Calculated properties

Formula, Symmetry, Case, measured, Theory, Remark, Result
Cd3Be2Se3Te2, R3m, at 4 GPa, -, r2SCAN meta-GGA, -, electronic DOS in a window of about ±0.2 eV centered on the Fermi energy 0.169 states/eV per atom
ordered Fe5Al0.5Ga2.5, "Immm, no. 71", -, -, WC, -, magnetic moment per atom 1.22 Bohr magnetons per atom
YGdP2, "R-3m, no. 166", -2.4% equibiaxial strain in (0001), -, r2SCAN meta-GGA, -, electronic DOS in a window of about ±0.2 eV centered on the Fermi energy 0.090 states/eV per atom; spin polarization near the Fermi level 21.75 %; largest local magnetic moment (spin contribution) 6.791 Bohr magnetons
InScSi2O7, "Imma, no. 74", -, -, PET-MAD-S 1.6 (machine-learned potential), -, volume per atom 9.3 Å³ per atom
BiZn2CdSb, "P-3m1, no. 164", -1.5% equibiaxial strain in (0001), -, AM05, -, theoretical bandgap energy 0.00 eV
PdZrSr2O6, "Fm-3m, no. 225", -, -, MACE-MPA-0 (machine-learned potential), -, enthalpy of formation -2.46 eV/atom
AuKPSe3, "C2/m, no. 12", -, "band gap 1.93 eV (powder, 295 K, diffuse reflectance absorption edge)", r2SCAN meta-GGA, -, theoretical Eg^dir 1.405 eV
C16H14IN3O2, "P1, no. 1", -, -, r²SCAN+rVV10, doubtful, conduction-band effective mass 5.91 m_e
KPdAu3C6N6, P312, -, -, BEEF-vdW, "doubtful: a missing or small moment may come from starting with too little spin, or none", electronic DOS in a window of about ±0.4 eV centered on the Fermi energy 0.330 states/eV per atom
Sc3HfCo4, Pmmm, no spin, -, DFT (PBEsol), -, volume per atom 14.6 Å³ per atom
Bi2Ca4O, "I4/mmm, no. 139", -, -, DFT (PBEsol), -, volume per atom 25.8 Å³ per atom
MnHgCl6, "C2/m, no. 12", -, -, DFT-LDA, doubtful, conduction-band effective mass 0.75 m_e
CoCu3Al6, P3m1, -, -, r2SCAN meta-GGA, -, density 4.818 g/cm³; mean nearest-neighbour distance 2.420 angstrom; a-axis length 4.081 angstrom; c 9.830 angstrom; mean distance d_avg of the 11 nearest atoms from the Co site 2.535 angstrom
Bi2CuKRb2Cs2, "R-3m, no. 166", -, -, HSE06 hybrid DFT, -, theoretical Eg^dir 0.893 eV; reciprocal of the direction-averaged inverse hole effective mass 2.036 m_e
indium bismuthide, "P-6m2, no. 187", -2% strain applied along the [0001] axis, unstrained InBi (P4/nmm): volume 29.88 Å³/atom (diffraction), DFT (PBEsol), -, volume per atom 28.5 Å³ per atom
HfIn2Cl6, "P-3m1, no. 164", -, -, SCAN+rVV10, -, enthalpy of formation -1.68 eV/atom
C2H6Zn, "P21/c, no. 14", -, -, r²SCAN+rVV10, -, volume per atom 9.0 Å³ per atom
In2TiF6, P-3m1, +2.4% uniaxial strain along [1-100], -, HSE06 hybrid DFT, -, theoretical bandgap energy 3.97 eV
Mg5CaAs4, "P-3m1, no. 164", -, -, mBJ, -, conduction-band effective mass 0.44 m_e
HgPbSe2, "P3m1, no. 156", -, -, DFT (PBEsol), -, enthalpy of formation -0.33 eV/atom
K4Cu2PSb, Amm2, -, -, PET-OMat-S (machine-learned potential), -, frequency of the lowest Γ-point optical mode (negative values denote imaginary frequencies) 61.43 cm-1
PbGe4O9, C2, +1.2% uniaxial strain along [100], -, r2SCAN meta-GGA, -, strain-induced change in total energy 0.652 meV/atom; uniaxial stress σ (positive in tension) 1.571 GPa
MoBaS4, "I41/a, no. 88", +0.8% equibiaxial strain in (001), -, r2SCAN meta-GGA, -, volume per atom 28.8 Å³ per atom
Pt2GeSi2, "P63/mmc, no. 194", -, -, r2SCAN meta-GGA, -, density 10.49 g/cm³; mean nearest-neighbour distance 2.464 angstrom; a-axis length 3.959 angstrom; c 12.11 angstrom; mean distance d_avg of the 6 nearest atoms from the Ge site 2.682 angstrom